Simulation summary

DFT (r2SCAN) gives FeAl2O4 (space group Fd-3m) an a of 8.132 Å. Experiment gives it a = 8.119 Å (spinel). MS2 gives L21 GaTiNi2 an a of 5.820 Å. When it is measured, a = 5.88 Å (diffraction). rev-vdW-DF2 gives CaC2 (space group I4/mmm) an a of 3.840 Å and a cell parameter along the c axis of 6.366 Å. In the lab, CaC2 (I4/mmm) shows a = 3.87, c = 6.37 Å (C11, CaC2 type, form stable below 480 C). DFT (r2SCAN) predicts that YCl3 (space group C2/m) has an a of 6.928 Å, a length of lattice vector b of 11.963 Å, a cell parameter along the c axis of 6.582 Å and a unit-cell angle β of 110.02 °. In the lab, it shows a = 6.92, b = 11.94, c = 6.44 Å (diffraction, on the paper's own axes). BLYP predicts that M'-YTaO4 (space group P2/c) has an a of 5.155 Å, a length of lattice vector b of 5.786 Å, a cell parameter along the c axis of 5.362 Å and a unit-cell angle β of 94.72 °. In experiments on YTaO4 (P2/c), a = 5.108 Å (powder XRD, on the paper's own axes). DFT (r2SCAN) gives Laves phase Bi2Cs an a of 9.754 Å. Experiment gives it a = 9.746 Å (C15). B3LYP predicts that W5B21 (space group P63/m) has an a of 8.979 Å and a cell parameter along the c axis of 6.413 Å. AM05 gives orthorhombic PdS2 an a of 5.425 Å, a length of lattice vector b of 5.517 Å and a cell parameter along the c axis of 8.325 Å. As measured, PdS2 (Pbca) has a = 5.46, b = 5.541, c = 7.531 Å (powder, on the paper's own axes).